Au$_{2}$Ti (#139) by PBEsol => average volume per atom 16 A^3/atom [lab value: volume = 16.74 Å³/atom (diffraction)]
L21 Pd$_{2}$MnGe by PBE (remark: without LO-TO splitting) => top zone-centre optical mode 194 cm^-1
CsCl-type AgMg by LDA => average volume per atom 17 A^3/atom [lab value: volume = 16.85 Å³/atom (diffraction)]
ordered Sn$_{0.25}$Si$_{0.75}$O$_{2}$ (#71) by PBEsol => ε$_{∞}$ (isotropic average) 3.732, static refractive index n(0) averaged over directions 1.932
ordered TiW0.5Mo0.5Si2 (Pm), +3% (001) biaxial strain, out-of-plane dimension fixed by LDA => N(E) within ~0.2 eV of E$_{F}$ 0.478 states/eV per atom, ΔE vs. the undeformed cell 34.54 meV atom⁻¹, half-trace of the in-plane stress tensor (compression negative) 12.32 GPa
SnSi$_{5}$C$_{6}$ (#156), uniaxially strained by +1.5% along [0001] by HSE06@PBE => calculated bandgap 1.5 eV
GeS, two-dimensional (2D) nanosheet, +0.5% equibiaxial in-plane strain by PBEsol => electron affinity 3.3 eV
MnScSi (#189), NM calculation by PBE (remark: doubtful) => N(E) within ~0.4 eV of E$_{F}$ 1.122 states/eV per atom
PbZrS (#129), ε$_{biax}$ = -1.5% in the (001) plane by PET-OMAD-S (machine-learned potential) => average volume per atom 21 A^3/atom
rutile ZnF$_{2}$ (#136), under 2.5 GPa pressure by PET-OMAD-S+D3(BJ) (machine-learned potential) => lowest Γ-point phonon frequency excluding acoustic modes (imaginary reported as negative) -49.79 cm^-1
MoWS$_{3}$Se (#156), ε$_{biax}$ = -1.2% in the (0001) plane by PBE+D3(BJ) => electron effective mass 0.49 m_0
ZnSn3O4 (I4mm), +2% uniaxial strain along [001] by HSEsol (remark: doubtful: the k-points may have missed a band edge, or a crossing of bands) => calculated lowest direct bandgap 2.675 eV
Al$_{7}$CCl$_{12}$ (#148) by PET-MAD-S 1.6 (machine-learned potential) => elastic stiffness constant C$_{11}$ 48.55 GPa, elastic stiffness constant C$_{12}$ 44.25 GPa, elastic stiffness constant C$_{13}$ 24.55 GPa, elastic stiffness constant C$_{33}$ 75.42 GPa, elastic stiffness constant C$_{44}$ -1.09 GPa
Al$_{5}$InSb$_{6}$ (#21), uniaxially strained by +3.6% along [100] by PET-OMat-S (machine-learned potential) => average volume per atom 32 A^3/atom
rammelsbergite (NiAs$_{2}$) (#58), uniaxially strained by +3.6% along [010] by LDA => N(E) within ~0.2 eV of E$_{F}$ 0.424 states/eV per atom
oldhamite (CaS), ε$_{biax}$ = +0.75% in the (001) plane by PBE => hole effective mass (harmonic mean over directions) 0.508 m_0, ΔE vs. the undeformed cell 0.999 meV atom⁻¹, half-trace of the in-plane stress tensor (compression negative) 0.987 GPa
Zr$_{3}$Si$_{3}$N$_{8}$ (#5) by PBEsol => electron effective mass 0.65 m_0
TiRuO4 (P21/c), at 5 GPa by PBEsol => distance from titanium to the furthest atom in its first coordination sphere 2.025 angstrom, ΔV/V -1.738 %
AlScYN$_{3}$ (#44) by PET-OMat-S (machine-learned potential) => ΔE$_{f}$ -1.5 eV per atom
Sc3NSe3 (P-62m), +3% uniaxial strain along [11-20] by PBEsol => average volume per atom 20 A^3/atom
PtSnS$_{4}$ (#164) by LDA => electron effective mass 0.40 m_0
spinel Zr$_{3}$N$_{4}$ by HSE06@PBE => calculated lowest direct bandgap 1.948 eV [lab value: Zr3N4 (cubic Th3P4 type, I-43d): band gap = 1.6 eV (direct; spectroscopy combined with theory, soft X-ray spectroscopy)]
Pd$_{4}$ZrSrSi$_{4}$ (#99) by r²SCAN (remark: doubtful: it includes the strain energy of another functional's geometry) => ΔE$_{f}$ -0.7 eV per atom
GaInSSe, two-dimensional (2D) nanosheet by LDA (remark: without LO-TO splitting) => top zone-centre optical mode 325 cm^-1
stishovite (SiO$_{2}$), uniaxially strained by -1.2% along [110] by non-SCC DFTB (tight binding) => average volume per atom 7 A^3/atom [lab value: unstrained SiO2 (P42/mnm): volume = 7.75 Å³/atom (diffraction)]
Hf$_{3}$CN$_{2}$ (#65) by PBE => N(E) within ~0.4 eV of E$_{F}$ 0.244 states/eV per atom, relative energy vs. I4/mmm ordering -0.881 meV atom⁻¹
As2Te3, sheet, +2.4% biaxial strain in its plane by PBE => ionisation energy 5.0 eV
ReMo$_{3}$S$_{8}$ (#187), ε$_{biax}$ = -3.6% in the (0001) plane by r2SCAN+D3(BJ) => (0001) out-of-plane strain 2.166 %
Cu2Sb-type Mn$_{2}$Sb, uniaxially strained by -1.5% along [001] by PBEsol => N(E) within ~0.4 eV of E$_{F}$ 0.918 states/eV per atom, maximum spin magnetic moment on a single atom 3.263 Bohr magnetons [lab value: unstrained Mn2Sb (P4/nmm): ordered moment = 2.1 μB (for Mn, site I, neutron diffraction)]
Pt$_{5}$Ba (#191) by r²SCAN => N(E) within ~0.2 eV of E$_{F}$ 0.569 states/eV per atom
SnZrBa$_{2}$O$_{6}$ (#225) by PBEsol => calculated bandgap 4.1 eV [lab value: BaZr0.5Sn0.5O3 (alloy, Pm-3m): band gap = 4.2 eV (UV-vis diffuse reflectance at room temperature)]
ZrSnS2Se2 (Pm) by PBE+D3(BJ) => average volume per atom 24 A^3/atom